First-principles data

PBEsol+DMFT predicts that a Bi dopant on a Mn site (Bi_{Mn}) in MnIn2S2Se2 (space group #8) (1 of 4 replaced) has a largest long-lived d-shell local moment in the paramagnetic state of 4.354 μB and a largest instantaneous d-shell magnetic moment of 4.412 μB.
r2SCAN+SOC gives Ga substituting for Al in Pd3Al (space group P4/mbm) (1 in 8) (remark: doubtful: it includes the strain energy of another functional's geometry) a ΔE_sub of 0.58 eV.
HSE06@PBE gives a (1 0 1) slab of tetragonal TlS (space group #140) (thickness t = 7.7 Å) a CBM depth below vacuum of 3.46 eV.
r2SCAN predicts that Zr3NbC4 (space group #65) has a density of states within about 0.4 eV of the Fermi energy of 0.231 states/eV per atom.
BLYP gives CuAl2-type Ta2Ni (space group #140) a cell volume per atom of 16.2 Å^3/atom. As measured, it has a volume of 15.69 Å³/atom (diffraction).
HSEsol gives a Ge dopant on a Sb site (Ge_{Sb}) in KMgSbCl6 (space group #149) (25% Ge doping) a calculated largest gap near E_F of 2.220 eV, a calculated E_LUMO − E_HOMO of 1.071 eV, a total spin magnetic moment of the cell of 1 μB and a largest atomic spin magnetic moment of 0.297 μB.
PBEsol gives a (0 1 0) slab of K2BaCd2Te4 (space group #12) (thickness t = 6.9 Å) a surface energy γ of 0.44 J/m².
HISS gives the (100) surface of CoCrAs2 (space group Pmn21) (10.4 Å film) a calculated energy gap of 0.00 eV.
PBEsol+D3(BJ) predicts that a (110)-cut slab of SrCaAuAg (roughly 8 angstroms thick) has an E_vac − E_F of 2.76 eV.
PBEsol predicts that V4MoMn5 (space group #123) has an enthalpy of formation of -0.24 eV/atom.
r2SCAN gives a neutral Ni vacancy (site 2 of 3) in La2Ni3P4 (space group P-4m2) (36-atom cell, from the pure elements) a formation energy of 0.90 eV.
PBEsol predicts that Mg4ZnHg3F8 (space group #166) (remark: doubtful: the cell and its end members may not have kept one structure) has a mixing enthalpy with respect to R-3m MgHgF2 and R-3m MgZnF2 of -2.705 meV/atom.